Calculated properties

1. Ba3Pd2Bi2S (P63/mmc): r²SCAN charge-current spin polarization P_j (majority spin positive) 0.0 %, lowest intraband plasma frequency over all polarization directions 0.16 eV, largest principal value of the plasma frequency tensor 4.16 eV, ρλ 27.7 10⁻¹⁶ Ω m², best-axis ρλ product 18.5 10⁻¹⁶ Ω m², root-mean-square Fermi speed ⟨v_F²⟩^(1/2) 5.32 10⁵ m/s
2. LaMgHg (P-62m): r²SCAN ρ 7.42 g cm⁻³, E_coh 2.52 eV atom⁻¹, density of states at the Fermi energy 0.777 per eV per atom
3. YPaIr2Ge4 (Immm), wavelength: 633, thickness: 10: PBEsol, for the best-conducting or the mean polarisation energy ħω_pl of the lowest plasma resonance (highest-conductivity or mean polarisation) 17.23 eV
4. Li3SbO3 (R3m): the Bethe-Salpeter equation (on r²SCAN's bands) lowest singlet exciton binding energy from the Bethe–Salpeter equation 0.848 eV, first bright exciton energy above S_1 0.000 meV, total oscillator strength density of the lowest-lying bright exciton 2.36 per nm³, polarization-maximized oscillator strength of the lowest bright excitonic transition 7.1 per nm³, exciton singlet–triplet splitting 803.8 meV
5. RbZnAs (P6_3/mmc): r²SCAN+rVV10 with independent particles and r²SCAN+rVV10's gap electronic contribution to the relative permittivity at the independent-particle level 8.65, spread in the absorption edge across light polarizations 1.64 eV
6. CaMgSn2 (P4/mmm), wavelength: 633, thickness: 10: PBEsol, from the optical spectrum ħω_p (Drude) 6.55 eV
7. Na2O (Fm-3m): r²SCAN ρ 2.50 g cm⁻³, energy relative to competing phases -391 meV atom⁻¹, E_coh 3.03 eV atom⁻¹; vs experiment: density = 2.395 g/cm³, cohesive energy = 3.03 eV per atom (heats of formation)
8. Rb2PdF6 (Fm-3m): r²SCAN atomic volume 17.3 Å3/atom; vs experiment: volume = 17.48 Å³/atom (diffraction)
9. KTh2Te6 (I4/mmm): vdW-DF-cx atomic volume 32.8 Å3/atom
10. CdInAlTe4 (I-4): r²SCAN r2SCAN-calculated ε_inf 7.90
11. goethite (FeO(OH)): harmonic phonons (r²SCAN+U, with PBEsol+U's Born charges) minimum Γ-point optical phonon frequency using r2SCAN with a Hubbard U correction (imaginary modes negative) 94 cm^-1, highest Γ-point phonon frequency without LO-TO splitting (r2SCAN+U) 3349 cm^-1, r2SCAN+U frequency of the lowest cell-doubling zone-boundary phonon (imaginary modes listed as negative) 62 cm^-1, frequency of the most unstable phonon mode from r²SCAN+U (negative, or 0 if all modes are stable) 0 cm^-1, maximum phonon frequency (r2SCAN+U) 3437 cm^-1, average phonon frequency (r2SCAN+U) 699 cm^-1; vs experiment: highest zone-centre phonon = 3082 cm⁻¹ (alpha, orthorhombic goethite, single crystal, 300 K, Raman)
12. Cs2RbCu3P2 (R-3m), temperature: 300: Boltzmann equation in PET-MAD, on a structure that the potential relaxed and DFT didn't direction-averaged lattice thermal conductivity at 300 K from the phonon BTE with a machine-learning interatomic potential 0.72 W/m·K, lattice contribution to the thermal conductivity at 300 K, maximum over all directions (Boltzmann transport, machine-learnt potential) 0.76 W/m·K, min. principal κ_L (300 K, BTE, MLIP) 0.65 W/m·K, max/min LTC anisotropy at 300 K (MLIP-BTE) 1.18, mean lattice contribution to the thermal conductivity at 300 K with all elements monoisotopic (Boltzmann equation, machine-learnt potential) 0.73 W/m·K, average phonon linewidth-to-frequency ratio at 300 K from the Boltzmann transport equation with a machine-learned interatomic potential 5.4 %
13. Ba2RuH4 (I4/mmm), NM calculation: r²SCAN atomic volume 18.6 Å3/atom
14. Rb2GaCl7 (P21/m): HSE magnetization M 0.00 μB/atom
15. HoNiB4 (I4/mmm): r²SCAN ρ 7.46 g cm⁻³, energy relative to competing phases -33 meV atom⁻¹, density of states at the Fermi energy 0.28 per eV per atom
16. K2HgSiSe4 (I-42m): r²SCAN+rVV10 E_f -0.91 eV atom⁻¹
17. Ni3PtBe4 (Im-3m): r²SCAN ρ 8.95 g cm⁻³, E_coh 4.88 eV atom⁻¹, density of states at the Fermi energy 0.353 per eV per atom
18. MnAlSi (Fdd2): LDA TDDFT absorption depth at 30.4 nm 50.6 nm, TDDFT absorption depth at 58.4 nm 27.1 nm, R(30.4 nm) from TDDFT 0.32 %, R(58.4 nm) from TDDFT 18.7 %
19. L1₁-ordered PtCu: r²SCAN E_f -0.18 eV atom⁻¹
20. La2CuPdO2 (R3m): GGA-PBE ρ 6.93 g cm⁻³, energy relative to competing phases 135 meV atom⁻¹, E_coh 5.66 eV atom⁻¹, density of states at the Fermi energy 0.18 per eV per atom
21. RbNaO (P4/nmm): the Bethe-Salpeter equation (on r²SCAN's bands) lowest singlet exciton binding energy from the Bethe–Salpeter equation 0.515 eV, first bright exciton energy above S_1 0.000 meV, total oscillator strength density of the lowest-lying bright exciton 1.82 per nm³, exciton singlet–triplet splitting 76.7 meV
22. K3Ta3O6(BO3)2 (P-62m): r²SCAN high-frequency dielectric constant ε_∞ 3.87, wavenumber of the lowest optical phonon at the Γ point 52 cm^-1, max. Gamma-point phonon frequency (incl. LO/TO splitting) 1417 cm^-1, average polar-mode frequency ⟨ω⟩ 119 cm^-1
23. BaZnO2 (P3_121): r²SCAN electron density-of-states effective mass 0.40 m_e, lightest principal electron mass 0.38 m_e, maximum directional electron effective mass 0.42 m_e, vertical energy gap from the conduction band edge to the next band up 1.59 eV, hole density-of-states effective mass 4.78 m_e, lowest hole effective mass in any crystal direction 3.86 m_e
24. SD-Li2PO2N: HSE E_f -1.98 eV atom⁻¹
25. 1T-NbTe2: vdW-DF3-opt2 computed band gap 0.00 eV; vs experiment: NbTe2 (C2/m): band gap = 0 eV (a metal, no gap)
26. FrLaO2 (R-3m): HSE computed band gap 3.84 eV
27. GaCrO3 (R3c), transition: Curie: r²SCAN+U+rVV10 fit to orders, mean field T_C^MFA (total-energy mapping) 81 K
28. YbPd3B (Pm-3m): r²SCAN E_f -0.60 eV atom⁻¹
29. Y5In2As (Cmcm): r²SCAN E_f -0.79 eV atom⁻¹
30. AcTiSi3 (P63/mmc): r²SCAN E_f -0.64 eV atom⁻¹
31. Cd2SbP2I (C2/c): HSE computed band gap 1.99 eV
32. Ca7F12 (P-1): r²SCAN+rVV10 atomic volume 14.8 Å3/atom